LuO4W in #13, Re_{W}, substituted fraction x = 1/4; r²SCAN (remark: doubtful: differences from other cells or methods may come from unequal k-meshes, smearings or other settings); largest atomic spin magnetic moment: 1.555 μB
(111)-oriented Br6Cs2Np surface in #225, 12.7 Å thick film; HSE; largest atomic spin magnetic moment: 2.950 μB
MgMnO2 in P21/m; GGA-PBEsol; largest atomic spin magnetic moment: 4.309 μB
MnS6Te2 in #12, 2D form, 1-layer; HSE; largest atomic spin magnetic moment: 3.399 μB
triclinic BiO4Ta, Ru_{Ta} (site 1 of 2), substituted fraction x = 1/4; r²SCAN (remark: doubtful: differences from other cells or methods may come from unequal k-meshes, smearings or other settings); largest atomic spin magnetic moment: 1.626 μB
BaF6GaNa in #149, neutral H_{i}, 27-site supercell; GGA-PBEsol (remark: doubtful: two programs disagree under PBEsol); largest atomic spin magnetic moment: 0.812 μB
Ba2MnO6W in #139; GGA-PBEsol (remark: not the ground state; doubtful: the moment doesn't fit the electron count, so bands are partly filled on this k-mesh); largest atomic spin magnetic moment: 4.054 μB [measured: Ba2MnO6W (Fm-3m): ordered moment = 4.5 μB (for Mn, give or take 0.1, at 2 K, by neutron diffraction, on a powder)]
CaCrF5 in #15; HSE; largest atomic spin magnetic moment: 2.855 μB
O7V3 in #59, neutral Vac_{V} (7-fold site), 40-site supercell; rVV10 (remark: doubtful); largest atomic spin magnetic moment: 0.866 μB
Rb5SrK2Zn4Ge4 in Cm, far pair; PBEsol+D3(BJ); largest atomic spin magnetic moment: 0.000 μB
hexagonal AgNiO2 in #194, neutral F_{i}, 32-site supercell; HSE (remark: doubtful: the cells may differ in a second way, such as a distortion that only some of them made, so their differences needn't come from the stated change); largest atomic spin magnetic moment: 1.685 μB
F6MgMo in #12; vdW-DF-C09; largest atomic spin magnetic moment: 1.585 μB
(110)-oriented NbO4Ru surface in #109, 9.6 Å thick film; HSE; largest atomic spin magnetic moment: 0.693 μB
O3W in #221, Cu_{W}, 6.25% Cu substitution; GGA-PBEsol; largest atomic spin magnetic moment: 1.032 μB
MgMn2Cl6 in C2/m, neutral Cl vacancy (next to 2 Mg and 1 Mn), 36-atom cell; HSE (remark: not the ground state); largest atomic spin magnetic moment: 4.608 μB
Fe2O9Sr3Zr in #164; HSE; largest atomic spin magnetic moment: 3.625 μB
CdPb3Se3Te in #160, neutral Pb_{Te}, 32-site supercell; r²SCAN; largest atomic spin magnetic moment: 0.388 μB
(100)-oriented Cl5Cs2MoO surface in #107, 10.7 Å thick film; GGA-PBEsol; largest atomic spin magnetic moment: 0.443 μB
(110)-oriented MnN3Zn2 surface in #36, 9.4 Å thick film; GGA-PBEsol (remark: not the ground state; doubtful: the result may have an error that comes from the set-up or the analysis); largest atomic spin magnetic moment: 1.543 μB
CaO6RuZn3 in #167; r²SCAN; largest atomic spin magnetic moment: 1.593 μB
AgP2S6V, 2D form; HSE (remark: not the ground state); largest atomic spin magnetic moment: 1.899 μB
O7P2V in #1; LDA; largest atomic spin magnetic moment: 1.087 μB
MgVO3 in Cmcm, (110) surface, 18.6 Å film; HSE; largest atomic spin magnetic moment: 0.784 μB
VOF2 in Imm2; BEEF-vdW; largest atomic spin magnetic moment: 1.044 μB